First-principles data

We ran PBE+D3(BJ) on AlGaN2 [P-4m2, #115] (remark: doubtful: it includes the strain energy of another functional's geometry) and found that its ΔE_f is -1.05 eV/atom.

When the (110) face of BFeNi [Fmmm, #69] (film thickness 7.1 Å) is calculated with DFT-PBEsol, the electronic density of states near the Fermi level (within about 0.2 eV) is 0.798 states/eV per atom and the spin polarization near the Fermi level is -40.12 %.

We ran MACE-MPA-0 (machine-learned potential) on the (110) face of body-centered tetragonal OZn (film thickness 9.8 Å) and found that its surface energy σ is 0.88 J/m².

When the (110) surface of Cs2HgO2 [I4/mmm] (9.6 Å film) is calculated with DFT-PBE, the surface energy σ is 0.11 J/m².

We ran DFT-PBEsol on Mg3ZnCd2S3Se3 [P31m] and found that its volume is 24.3 A^3/atom.

When the (110) face of zinc-blende AlSb (film thickness 8.8 Å) is calculated with DFT (r2SCAN), the average distance from each atom to its closest neighbor is 2.658 Å, the geometric slab thickness excluding atomic radii is 7.111 Å and the smallest interatomic separation is 2.646 Å.

When Au [Im-3m, #229] is calculated with DFT-PBE, the volume is 18.0 A^3/atom. In the lab, Au (Fm-3m) shows a volume of 16.96 Å³/atom (diffraction).

We ran DFT-PBEsol on the (010) face of diaspore (AlHO2) [Pnma, #62] (film thickness 5.7 Å) and found that its geometric slab thickness excluding atomic radii is 4.867 Å and its smallest interatomic separation is 1.032 Å.

We ran RPBE on α-quartz O2Si and found that its CBM effective mass is 0.51 m_e. Experimentally, O2Si (amorphous) has an electron mass of 0.5 m_e (film, tunnelling effective mass, thermally grown thin oxide, Fowler-Nordheim tunnelling).

We ran DFT (r2SCAN) on Te_Mo^{0} in MoS3TeTi [P3m1, #156] (24-atom simulation cell) and found that its electronic density of states near the Fermi level (within about 0.4 eV) is 0.431 states/eV per atom, its spin polarization near the Fermi level is 17.84 %, its total spin moment m_s of the cell is 0.792 μB and its maximum site-projected spin moment is 0.184 μB.

When the (010) face of Al2As2In3P3 [Cm, #8] (film thickness 6.1 Å) is calculated with DFT-PBEsol, the ionization potential (IP) is 5.27 eV.

When Ga12S2SeTe9 [P31m, #157] is calculated with HSE06+D3(BJ)-ATM (remark: doubtful: it includes the strain energy of another functional's geometry), the mixing enthalpy with respect to P3m1 Ga4Te3Se and P3m1 Ga4Te3S is -1.007 meV per atom.